DFT results

| Crystal | Symmetry | System | Theory | Result | observed |
|---|---|---|---|---|---|
| Sc₂Zr₃N₄ | P3̄m1, #164 | (101̄0) face, 11.1 Å thick | MACE-MPA-0 (machine-learned potential) | E_surf 2.24 J/m^2 | - |
| AuAg₂ | I4/mmm, #139 | - | DFT (LDA) | electronic DOS in a window of about ±0.4 eV centered on the Fermi energy 0.274 states/eV per atom | - |
| calcite-type scandium borate | - | - | PET-OMat-S (machine-learned potential) | atomic volume 10.3 Å^3/atom | volume = 9.93 Å³/atom (diffraction) |
| MgZr₂In | I4/mmm, #139 | neutral N interstitial (Nᵢ), supercell size: 32 atoms | r²SCAN+SOC | electronic DOS in a window of about ±0.4 eV centered on the Fermi energy 0.758 states/eV per atom | - |
| Na2PtS2 | Cmc21 | Te substituting for S (7-fold site), 1 in 12 | SevenNet-0 (machine-learned potential) | substitution energy 0.68 eV | - |
| Sr₂Cu₂SSeF₂ | P4mm, #99 | - | DFT-r2SCAN | atomic volume 17.5 Å^3/atom | - |
| Ti6C3N2 | C2/m | (110) surface, 4.3 Å film | DFT-r2SCAN | work function Φ 3.03 eV | - |
| Al₃AsSb₂ | I4̄m2, #119 | (100) face, 4.3 Å thick | DFT-r2SCAN | VBM depth below vacuum 5.37 eV | - |
| InGaAlSb₃ | Cm, #8 | neutral Ga-on-In antisite defect (Ga_In), supercell size: 36 atoms | r²SCAN0 | calculated largest spacing between adjacent energy levels near the Fermi level 1.845 eV; calculated HOMO-LUMO gap 1.845 eV | - |
| V₅B₂C | I4/mcm, #140 | neutral B interstitial (Bᵢ), supercell size: 32 atoms | HSEsol | electronic DOS in a window of about ±0.4 eV centered on the Fermi energy 0.243 states/eV per atom | - |
| La4SbAs2Te | P2/m | neutral Sb vacancy, 32-atom cell | DFT-HSE06 | electronic DOS in a window of about ±0.4 eV centered on the Fermi energy 0.354 states/eV per atom | - |
| Ti₂MoSi₂ | P4/mbm, #127 | W replacing Mo (W_Mo), 1 out of 6 | DFT-HSE06 | electronic DOS in a window of about ±0.4 eV centered on the Fermi energy 0.324 states/eV per atom | - |